Computed values

Q: What does PBEsol give for LaRhGe3 in I4mm (+3% biaxial strain in the (110) plane, other dimensions held)?
A: The theoretical energy gap is 0.00 eV.
When unstrained LaRhGe3 (I4mm) is measured, the band gap is 0 eV (a metal, no gap).

Q: What does PBEsol give for Ti8C5 in R-3m, rhombohedral (-0.5% biaxial strain in the (11-20) plane)?
A: The V/N is 12.0 A^3/atom.

Q: What does LDA give for Zn3Cd2MgO6 in P3m1, trigonal (+2% biaxial strain in the (0001) plane, other dimensions held) (remark: doubtful: the gap is so narrow that the bands may be inverted)?
A: The mh* (harmonic average over directions) is 0.416 m_e.

Q: What does optB88-vdW give for HfSiO4 in I41md, tetragonal?
A: The CBM effective mass is 0.51 m_e.

Task: estimate the PBE result for high-temperature clinoenstatite (MgSiO3) in C2/c, monoclinic.
Answer: energy relative to the Ibam phase -25.15 meV per atom

Task: estimate the PBE+U result for TiZrSn2O6 in P4mm, tetragonal.
Answer: mh* (harmonic average over directions) 0.556 m_e

Q: What does BLYP give for Co4NiMgO8 in F-43m, cubic?
A: The density of states N(E) averaged over approximately EF ± 0.4 eV is 0.377 states/eV per atom, the spin polarisation near the Fermi level is -71.53 % and the largest local spin magnetic moment μ_spin is 1.234 μ_B.

Q: What does r2SCAN give for Ca2Br3Cl in Pm, monoclinic (+1.2% uniaxial strain along [001]) (remark: doubtful)?
A: The mh* (harmonic average over directions) is 1.693 m_e.

Task: estimate the PBE result for Cu2NiCo in P3m1, trigonal (-1.6% biaxial strain in the (0001) plane).
Answer: density of states N(E) averaged over approximately EF ± 0.2 eV 0.646 states/eV per atom, spin polarisation near the Fermi level -34.48 % and largest local spin magnetic moment μ_spin 1.656 μ_B

Q: What does PBE give for Y9V8Fe2Ge10 in Immm?
A: The unit-cell parameter a is 5.669 Å, the lattice parameter b is 13.21 Å and the c lattice constant is 14.53 Å.

Task: estimate the optB88-vdW result for Ag2ClBr in P3m1 (remark: without LO-TO splitting).
Answer: maximum zone-center phonon frequency (no LO-TO splitting) 179 cm⁻¹

Q: What does r2SCAN give for WTa3C4 in C2/m, monoclinic (+3% biaxial strain in the (001) plane)?
A: The V/N is 11.4 A^3/atom.